Computed values

Compound  Space group  Case  Functional  Atomic volume [Å³/atom]  observed
tetragonal Ag₃CuCl₄  I4̄2m  +2.4% biaxial strain in the (100) plane  GFN1-xTB (tight binding)  25.7  -
trigonal InAl₃P₃Sb  P3m1  -  MACE-MPA-0 (machine-learned potential)  24.3  -
tetragonal CaTiIr  P4/nmm  -  r2SCAN  22.1  -
trigonal MgHgZn₂Se₄  P3m1  -  AM05  25.1  -
rhombohedral ordered Sc₀.₅Al₀.₅N  R3̄m  +1% biaxial strain in the (0001) plane  PBEsol  9.9  -
Cd2Hg2ZnTe5  R3m  -  r2SCAN  34.0  -
tetragonal Sc₂Te  I4/mmm  -3% biaxial strain in the (001) plane  HISS  21.5  -
L12 zirconium trialuminide  -  at 3 GPa  PBEsol  16.4  ZrAl3 (I4/mmm) at ambient pressure: volume 17.34 Å³/atom (diffraction)